DFT results

* PbZrO2Se (P4/mmm), at 7.5 GPa: DFT-PBEsol relative change in volume ΔV/V0 -6.076 %
* S2 W1, atomically thin sheet, ε_biax = +0.75% in plane: hybrid DFT (HSE06) calculated E_gap 2.3 eV
* As1 Au4 F1 (P-43m): r2SCANh calculated E_gap 1.1 eV
* H8 Li2 Ti1 Zn1 (P-1), at a pressure of 5 GPa: PBE0 calculated lowest direct band-gap energy E_dir 2.970 eV
* Ge1 Mo1 Si1 (I4mm), uniaxial [110] strain of +3%: DFT-PBE lattice parameter a 3.323 Å, unit-cell parameter c 8.046 Å, D_calc 7.356 g/cc, ⟨dNN⟩ 2.626 Å, distance from molybdenum to the closest atom in its first coordination shell 2.636 Å, distance from molybdenum to the furthest atom in its first coordination sphere 2.755 Å
* Au4CuIn2Sn (Pmm2): r2SCAN+D3(BJ) (remark: doubtful: it includes the strain energy of another functional's geometry) enthalpy of formation -0.1 eV atom⁻¹
* La4 O12 Ti3 (R-3): hybrid DFT (HSE06) calculated E_gap 4.5 eV; vs experimental value: band gap 3.9 eV (powder, diffuse reflectance)
* Al1 As5 Ga6 P2 (R3m), uniaxial [0001] strain of +2%: DFT-PBEsol me* 0.05 m_0